Calculated properties

HSE06 gives NaLi2Cu3Cl6 (P31m) a calculated band-gap energy of 3.11 eV.

optB88-vdW predicts that a slab cut parallel to the (11-20) plane of ordered Mg0.5Zn0.5Se (≈8 Å thick, Se → Te substitution at the outermost Se sites) has a calculated band-gap energy of 2.39 eV.

PBE predicts that Mn9Ag2IrN3 (P-3m1) has a calculated band-gap energy of 0.00 eV.

revPBE+D3(BJ) predicts that Al1 B1 N2 (Cm) has a calculated band-gap energy of 5.04 eV.

HSEsol gives AlPS4 (I-4) a calculated band-gap energy of 3.22 eV.

PBE gives Ba2 Ge1 (Pnma) a calculated band-gap energy of 0.00 eV.

PBE0@PBE predicts that the (101) surface of PtS (P42/mmc) (15.3 Å film) has a calculated band-gap energy of 2.16 eV. Measurements on bulk PtS (P42/mmc) find an optical gap of 0.8 eV (300 K, direct).

PBE gives a B1 CeS(110) slab (10.1 Å thick film) a calculated band-gap energy of 0.00 eV. In the lab, bulk CeS (cubic, Fm-3m) shows a band gap of 0 eV (metallic, no gap).

PBEsol+D3(BJ) predicts that zinc-blende InN has a calculated band-gap energy of 0.00 eV. When InN (F-43m) is measured, the band gap is 0.61 eV (zincblende, direct).

PBE+D3(BJ) predicts that a two-dimensional (2D) nanosheet of ordered InSe0.5S0.5 (P-3m1) (2 layers thick) has a calculated band-gap energy of 1.22 eV.

HSE03 predicts that CdZnTe2 (R3m) has a calculated band-gap energy of 1.48 eV.

WC gives a sheet of Sn4Se3S5 a calculated band-gap energy of 0.93 eV.

LDA gives a sheet of Hf3S5Te (R3) (2 layers) a calculated band-gap energy of 0.56 eV.

r²SCAN predicts that an Ag1 Pd2 Sn2(11-20) slab (P3m1) (6.7 Å thick film) has a calculated band-gap energy of 0.00 eV.

HSE06@PBE predicts that a sheet of Bi2Sb2SeTe5 (Cm) (1 layer) has a calculated band-gap energy of 1.10 eV.

PBEsol predicts that an Al2 O5 Si1(001) slab (Cmcm) (13.6 Å thick film) has a calculated band-gap energy of 4.83 eV. Experimentally, bulk Al2 O5 Si1 (Pnma) has a band gap of 9.1 eV (single crystal, XPS valence edge plus core-level electron energy loss onset).